PBEsol+SOC gives zircon-type dysprosium vanadate a net spin moment of 0.82 μ_B/atom.
PET-OMat-S (machine-learned potential) gives cubic TiTcNiAl (space group F-43m) a formation energy of -0.53 eV atom⁻¹.
PBEsol gives Fe3CoIn4 (space group P4/mmm) (remark: doubtful) a calculated band-gap energy of 0.00 eV.
As measured, Zn0.5Cd0.5Se (alloy, F-43m) has a band gap of 2.1 eV (experimental value quoted from Adachi's 2009 compilation). PBEsol predicts that trigonal ordered Zn0.5Cd0.5Se (space group P3m1) (SL with (m, n) = (3, 3)) has a calculated band-gap energy of 0.57 eV.